{"formula": "TiCuAl", "sg": "Imma", "xc": "SOGGA", "net moment [μB per atom]": 0.29}
{"formula": "MgCu2-type CaAl2", "measured": "volume = 21.49 Å³/atom (diffraction)", "xc": "r2SCAN+SOC", "volume [Å³ per atom]": 21.2}